- PtMo (No. 51): LDA DOS within ~0.2 eV of EF 0.714 states/eV per atom, mean Fermi speed 3.829 10⁵ m/s
- Zr3In (No. 139): HISS volume per atom 23 Å3/atom [experimental value: Zr3In (Pm-3m): volume = 22.18 Å³/atom (diffraction)]